Formula, Symmetry, System, Functional, Remark, Result, experiment
orthorhombic CuGeO3, -, +1% biaxial strain in the (001) plane, PBEsol+SOC, not the ground state, maximum spin magnetic moment on a single atom 0.613 Bohr magnetons; maximum absolute m_orb over all atomic sites 0.059 Bohr magnetons, -
Mn7 S3 Te4, Imm2, -, HISS, not the ground state, maximum spin magnetic moment on a single atom 4.708 Bohr magnetons, -
Cr1 F6 Ge1 In1, P3, on the lattice of InSnCrF6, TM, -, maximum spin magnetic moment on a single atom 2.812 Bohr magnetons, -
barium ruthenium aluminum oxide Ba2RuAlO6, Fm-3m, +4.5% shear strain between [110] and [001], v2-sregTM, not the ground state, maximum spin magnetic moment on a single atom 1.825 Bohr magnetons, -
zirconium manganese oxide ZrMn2O6, P-31m, at 10 GPa, DFT (LDA), not the ground state, maximum spin magnetic moment on a single atom 2.318 Bohr magnetons, -
zinc vanadium oxide Zn2VO4, Fd-3m, -, AM05, -, maximum spin magnetic moment on a single atom 0.969 Bohr magnetons, -
silver manganese indium telluride AgMn2InTe4, I-42m, -1.5% biaxial strain in the (001) plane, MS0, -, maximum spin magnetic moment on a single atom 4.329 Bohr magnetons; energy relative to the unstrained structure 2.156 meV atom⁻¹; average in-plane stress (σ_xx + σ_yy)/2 (tensile > 0) -0.545 GPa, -
barium osmium bismuth oxide Ba2OsBiO6, R-3, -0.75% uniaxial strain along [1-100], DFT (LDA), not the ground state, maximum spin magnetic moment on a single atom 1.784 Bohr magnetons, -
RbVCl3, P63/mmc, on the lattice of CsVCl3, DFT-r2SCAN, -, maximum spin magnetic moment on a single atom 2.623 Bohr magnetons, "unstrained RbVCl3 (P63/mmc): ordered moment 2.3 μB (for V, extrapolated to 0 K)"
wolframite-type NiMoO4, -, -3% biaxial strain in the (001) plane, r2SCAN+rVV10, not the ground state, maximum spin magnetic moment on a single atom 1.609 Bohr magnetons; energy relative to the unstrained structure 18.04 meV atom⁻¹; average in-plane stress (σ_xx + σ_yy)/2 (tensile > 0) -9.604 GPa, "unstrained NiMoO4 (C2/m): ordered moment 1.62 μB (for Ni, 1.5 K, neutron powder diffraction)"
ruthenium platinum oxide RuPtO4, Cmmm, -, DFT-HSE06, -, maximum spin magnetic moment on a single atom 1.254 Bohr magnetons, -
monoclinic Gd2O3, -, -, DFT-r2SCAN, -, maximum spin magnetic moment on a single atom 6.917 Bohr magnetons, -
MnPtO3, R-3, -, mBEEF, -, maximum spin magnetic moment on a single atom 4.457 Bohr magnetons, -
LaMnSbO6, P312, -1% biaxial strain in the (10-10) plane, DFT-PBEsol, -, maximum spin magnetic moment on a single atom 2.501 Bohr magnetons; energy relative to the unstrained structure 1.811 meV atom⁻¹; average in-plane stress (σ_xx + σ_yy)/2 (tensile > 0) -2.228 GPa, -
Ag1 Cu1 O10 S4, P-1, on the lattice of CuAgSe4O10, r2SCAN+D3(BJ), -, maximum spin magnetic moment on a single atom 0.515 Bohr magnetons, -
Ba2LaRuO6, R-3, -, rev-vdW-DF2+SOC, not the ground state, maximum spin magnetic moment on a single atom 1.922 Bohr magnetons; maximum absolute m_orb over all atomic sites 0.032 Bohr magnetons, "Ba2LaRuO6 (P-1): ordered moment 1.96 μB (powder, for Ru, neutron diffraction)"
magnesium beryllium copper fluoride MgBeCu2F8, P-1, -, MS2, -, maximum spin magnetic moment on a single atom 0.810 Bohr magnetons, -
manganese beryllium zinc oxide MnBeZn2O4, I-42m, -2.4% uniaxial strain along [110], AM05, -, maximum spin magnetic moment on a single atom 3.849 Bohr magnetons, -
Fe2IrAu intermetallic, C2/m, -, DFT-HSE06, doubtful: this method may have relaxed the cell to another structure than the given one, maximum spin magnetic moment on a single atom 3.516 Bohr magnetons, -
Ba2IrZnO6, Fm-3m, +2% biaxial strain in the (001) plane, DFT-r2SCAN, not the ground state, maximum spin magnetic moment on a single atom 1.313 Bohr magnetons; energy relative to the unstrained structure 5.313 meV atom⁻¹; average in-plane stress (σ_xx + σ_yy)/2 (tensile > 0) 3.063 GPa, -
MnAlF5, Immm, +0.8% biaxial strain in the (100) plane, DD-r2SCANH, -, maximum spin magnetic moment on a single atom 4.482 Bohr magnetons, "unstrained MnAlF5 (phase not stated): ordered moment 4.05 μB (for Mn, 1.2 K)"
Fr2MnCl6, Fm-3m, -, MGGAC, -, maximum spin magnetic moment on a single atom 3.122 Bohr magnetons, -
cesium ruthenium bromide Cs2RuBr6, Fm-3m, -, HSE12s, -, maximum spin magnetic moment on a single atom 1.759 Bohr magnetons, -
CeCuOTe, P4/nmm, -, DFT-HSE06, -, maximum spin magnetic moment on a single atom 0.929 Bohr magnetons, -